{"formula": "fluorite-type platinum dialuminide", "sg": "Fm-3m", "case": "(110) slab, 12.5-Å-thick slab", "xc": "DFT-PBEsol", "surface energy γ [J/m²]": 1.52}
{"formula": "monoclinic Be₅Fe₂Al₄", "sg": "C2/m", "case": "substitutional Li on the Be site (Li(Be)) (site 3 of 3), 1 in every 15 substituted", "xc": "rSCAN", "density of states within about 0.4 eV of the Fermi energy [states/eV per atom]": 0.365}
{"formula": "β-gallium selenide", "sg": "P6₃/mmc", "case": "two-dimensional structure, 1-layer slab", "xc": "PBE+D3(BJ)", "calculated minimum vertical band gap [eV]": 2.152, "measured": "bulk GaSe (P63/mmc): smallest direct gap = 1.97 eV (powder, diffuse reflectance)"}
{"formula": "trigonal GaAlNP", "sg": "P3m1", "case": "(11-20) slab, 8.6-Å-thick slab", "xc": "WC", "remark": "doubtful: it includes the strain energy of another functional's geometry", "surface energy γ [J/m²]": 0.39}
{"formula": "hexagonal PrH₃O₃", "sg": "P6₃/m", "case": "(0001) slab, 7.5-Å-thick slab", "xc": "DFT-PBE", "highest spin magnetic moment among all atomic sites [μB]": 1.932}
{"formula": "orthorhombic ordered In₀.₅Ga₀.₂₅Al₀.₂₅P", "sg": "Pmm2", "xc": "GFN1-xTB (tight binding)", "G_VRH [GPa]": 29.56, "E_VRH [GPa]": 77.96, "Voigt-Reuss-Hill Poisson ratio ν_VRH": 0.319, "Vickers hardness (empirical model) [GPa]": 4.463, "longitudinal wave velocity of the polycrystalline aggregate [km s⁻¹]": 5.324, "vt (polycrystal) [km s⁻¹]": 2.746}
{"formula": "tetragonal ordered Cd₀.₂Hg₀.₈Se", "sg": "I-4m2", "case": "(100) slab, 6.6-Å-thick slab", "xc": "AM05", "remark": "doubtful: it includes the strain energy of another functional's geometry", "surface energy γ [J/m²]": 0.24}
{"formula": "monoclinic BiSb₅Te₉", "sg": "Cm", "case": "two-dimensional structure, 1-layer slab", "xc": "MACE-MPA-0+D3(BJ) (machine-learned potential)", "energy of cleavage [J/m²]": 0.50}
{"formula": "HfZrGe2S2", "sg": "P4mm", "xc": "revPBE", "remark": "doubtful", "density of states within about 0.4 eV of the Fermi energy [states/eV per atom]": 0.193}
{"formula": "orthorhombic ordered Zr₀.₅Ti₀.₅N", "sg": "Pmmn", "case": "neutral vacant Ti site (Va(Ti)), simulation box of 32 atoms", "xc": "DFT-PBE", "density of states within about 0.4 eV of the Fermi energy [states/eV per atom]": 0.387}
{"formula": "rhombohedral CaInAlO₄", "sg": "R3m", "case": "(11-20) slab, 5.1-Å-thick slab", "xc": "DFT-PBE", "IP [eV]": 5.02}
{"formula": "BiInTe3", "sg": "C2/m", "xc": "r2SCAN+D4", "V/N [A^3/atom]": 33.5}
{"formula": "ZrSnS4", "sg": "P2/m", "case": "sheet, 2 layers", "xc": "HSE03", "conduction band minimum below the vacuum level [eV]": 6.25}
{"formula": "auricupride (AuCu₃)", "xc": "DFT-PBEsol", "heat of formation [eV/atom]": -0.04, "measured": "formation enthalpy = -29 kJ/mol (320 K)"}
{"formula": "orthorhombic ordered Zr₀.₅Ti₀.₅Si₂", "sg": "F222", "case": "(110) slab, 6.4-Å-thick slab", "xc": "DFT-PBE", "avg. NN distance rNN [Å]": 2.504, "extent of the slab's atomic coordinates along the surface normal [Å]": 5.714, "minimum nearest-neighbour distance [Å]": 2.433}
{"formula": "Ta4C3", "sg": "R3m", "case": "neutral Ta vacancy (site 4 of 4), 28-atom cell", "xc": "DFT-PBEsol", "average outward breathing displacement of the defect's nearest neighbours [Å]": 0.044, "displacement d_max of the most displaced host atom [Å]": 0.088}